formula, symmetry, case, method, remark, result, experiment
NbNiSi2, Pmm2, -, SCAN, doubtful: it includes the strain energy of another functional's geometry, E_form -0.33 eV per atom, -
Mo4S5Se3, Pm, +1.6% biaxial strain in the (001) plane, GFN1-xTB (tight binding), -, reciprocal of the direction-averaged inverse hole effective mass 1.524 m₀, -
CuNiPt, P3m1, -, EAM (force field), without LO-TO splitting, highest phonon wavenumber at q = 0 (without LO–TO splitting) 265 cm-1, -
AlGaIn2N4, Pm, "ε_[001] = -2%, uniaxial", GFN1-xTB (tight binding), -, volume 14.8 A^3/atom, -
Laves phase Bi2Rb, -, -, PBEsol, -, E_form -0.31 eV per atom, -
PbZn2, P63/mmc, -, PBEsol, -, D_calc 9.664 g/cm³; mean nearest-neighbour (NN) spacing 2.855 Å; unit-cell edge length a 5.382 Å; unit-cell edge length c 9.261 Å; average Pb-site bond length (16 nearest neighbors) 3.248 Å, -
CaO6Sn2Sr, P4/mmm, -, SevenNet-0 (machine-learned potential), -, Voigt–Reuss–Hill shear modulus 78.56 GPa; E_VRH 199.2 GPa; elastic tensor component C11 271.8 GPa; elastic tensor component C12 80.39 GPa; elastic tensor component C13 77.01 GPa; elastic tensor component C33 273.2 GPa, -
GaN2Y, P3m1, +1.2% (0001) biaxial strain, r2SCAN, -, calculated min. direct gap 1.243 eV, -
PbSnS3, R3m, +2.4% biaxial strain in the (0001) plane, rev-vdW-DF2, doubtful, energy relative to the unstrained structure 5.272 meV per atom, -
GeSi2, Cm, at 2 GPa, AM05, doubtful, conduction-band effective mass 0.29 m₀, -
cementite (CFe3), -, "ε_[001] = +2%, uniaxial", PBE, -, unit-cell edge length a 5.027 Å; cell length b 6.698 Å; unit-cell edge length c 4.592 Å; D_calc 7.714 g/cm³; mean nearest-neighbour (NN) spacing 1.996 Å; min. C–1NN distance 1.979 Å, "CFe3 (Pnma): a = 5.084, b = 6.751, c = 4.516 Å (240 K, diffraction, on the paper's own axes); unstrained CFe3 (Pnma): density = 7.69 g/cm³ (X-ray)"
Mn3O6S, R3, -, PBEsol, -, D_calc 4.925 g/cm³; mean nearest-neighbour (NN) spacing 1.804 Å; unit-cell edge length a 5.101 Å; unit-cell edge length c 13.15 Å; average S-site bond length (6 nearest neighbors) 1.711 Å, -